DFT results

SevenNet-l3i5 (machine-learned potential) run on Bi4As2Se3S (Cm) finished: formation energy per atom = -0.2 eV/atom
LDA run on Nb6Mo4CoRu (I4/mmm) (remark: doubtful: it includes the strain energy of another functional's geometry) finished: formation energy referenced to the P4/mmm phases of Nb3Mo2Co and Nb3Mo2Ru = 15.70 meV atom⁻¹
PET-OMat-S (machine-learned potential) run on Mg5S2SeTe2 (R3m) finished: formation energy per atom = -1.1 eV/atom
r2SCAN run on tetragonal WO3 (P4/ncc), -1% biaxial strain in the (001) plane finished: length of lattice vector a = 5.168 Å, cell parameter along the c axis = 7.982 Å, volumetric mass density = 7.222 g/cm^3, mean nearest-neighbor separation = 1.814 Å, maximum first-shell O–neighbour separation r_max = 1.892 Å, relative change in the (001) interplanar spacing = 0.444 % [experiment: unstrained WO3 (P21/c): density = 7.16 g/cm³ (crystalline, approximate); unstrained WO3 (P4/ncc): a = 5.288, c = 7.863 Å (diffraction)]
LDA run on Fe3Pb (P63/mmc) finished: net magnetic moment μ = 1.6 μB/atom
HSE06 run on hexagonal InGaO3 (P63/mmc) finished: theoretical E_g (direct) = 3.474 eV [experiment: InGaO3 (β-Ga2O3 type, C2/m): band gap = 3.3 eV (approximate)]
HSE06 run on Al2B3N5 (I-4m2), at 2 GPa finished: average volume per atom = 7 A^3/atom
PBEsol run on GaAlP2 (R3m) finished: average volume per atom = 21 A^3/atom
r2SCAN+SOC run on Ti4CN3 (P2/m) finished: electronic density of states near the Fermi level (within about 0.2 eV) = 0.335 states/eV per atom
PET-MAD-S 1.6 (machine-learned potential) run on Sr2MoWO6 (P-1) finished: average volume per atom = 13 A^3/atom
PBEsol run on Mo2Zn (P-3m1) finished: formation energy per atom = 0.1 eV/atom
r2SCAN+rVV10 run on W2SeS2Te (Cm), -1% uniaxial strain along [001] finished: average volume per atom = 21 A^3/atom